DFT results

Q: What does HSE06 give for the (001) surface plane of α-ytterbium dihydride (d_slab = 9.8 Å) (remark: 4f levels left out)?
A: The calculated band gap is 3.8 eV.

Q: What does PBE give for the (100) surface plane of SnGeSi₄ [Imm2, no. 44] (H-passivated thin film, t = 6.0 Å)?
A: The calculated band gap is 1.1 eV.

Q: What does r2SCAN+rVV10 give for zirconium titanate (ZrTiO₄) [Pmma, no. 51]?
A: The calculated band gap is 2.4 eV.
In the lab, ZrTiO4 (alloy, Pbcn) shows a band gap of 3.65 eV (diffuse reflectance at room temperature).

Task: estimate the WC result for the (100) surface plane of PtPdGeSi [Pmn2₁, no. 31] (d_slab = 3.6 Å).
Answer: calculated band gap 0.0 eV

Q: What does PBEsol give for a (001) film of WMo (about 13 Å thick ({110} on the underlying cubic axes), with Ta for the outermost Mo)?
A: The calculated band gap is 0.0 eV.

Task: estimate the PBE result for the (0001) surface of β-Si3N4 [P63/m] (4.4 Å film).
Answer: calculated band gap 1.3 eV
When bulk Si3N4 (amorphous) is measured, the band gap is 5.0 eV (stoichiometric).

Q: What does rVV10 give for a two-dimensional crystal of PdTaNbSe₆ [Cm, no. 8] (1 monolayer)?
A: The calculated band gap is 0.0 eV.

Task: estimate the PBE0 result for the (112̄0) surface plane of 4H-zinc sulfide (d_slab = 5.7 Å).
Answer: calculated band gap 4.6 eV
In the lab, bulk ZnS (4H, P63mc) shows a band gap of 3.85 eV.

Q: What does HSE06@PBE give for the (010) surface of SnGe3Se2Te2 [Cm] (10.3 Å film)?
A: The calculated band gap is 0.9 eV.

Q: What does PBEsol give for the (112̄0) surface plane of MgZnNF [P6̄m2, no. 187] (d_slab = 3.5 Å)?
A: The calculated band gap is 2.4 eV.

Q: What does PBEsol give for the (112̄0) surface plane of ferroelectric lithium tantalate (d_slab = 7.7 Å)?
A: The calculated band gap is 3.2 eV.
Measurements on bulk LiTaO3 (R3c) find a band gap of 4.7 eV.

Q: What does HSE06@PBE give for the (110) surface of zinc-blende GaP [F-43m] (3.8 Å film)?
A: The calculated band gap is 2.6 eV.
Experiment gives bulk GaP (F-43m) a band gap of 2.35 eV (an indirect gap, at 1.3 K).